First-principles data

With PBEsol, we obtain for Mn3PtN (space group R-3m) (at 4 GPa) a dilatation ΔV/V of -3.620 %.

With PBE, we obtain for ordered Cd0.5Mg0.5S (space group P3m1) (remark: without LO-TO splitting) a highest Γ-point phonon frequency of 316 1/cm.

When MnO2 (rutile, P42/mnm) is measured, the ordered moment is 2.34 μB (for Mn, neutron scattering). Calculations on spinel MnO2 with PW91 yield a highest spin moment of any atom of 2.826 μB.

Calculations on Ba2TiRuO6 (space group Fm-3m) with MACE-MPA-0 (machine-learned potential) yield a volume per atom of 13.2 Å³/atom.

With PET-MAD-S 1.6 (machine-learned potential), we obtain for SrGaAl2Si (space group P-3m1) (-2% uniaxial strain along [1-100]) a volume per atom of 23.1 Å³/atom.

With PBEsol, we obtain for SnSi9 (space group I-4m2) a volume per atom of 21.3 Å³/atom.

With PBE+D3(BJ), we obtain for InGaSSe (space group P3m1) (+2.4% biaxial strain in the (0001) plane) a relative change in the (0001) interplanar spacing of -1.645 %.

With LDA, we obtain for ordered Sn0.25Ge0.75 (space group R3m) a density of states within about 0.2 eV of the Fermi energy of 0.041 states/eV per atom.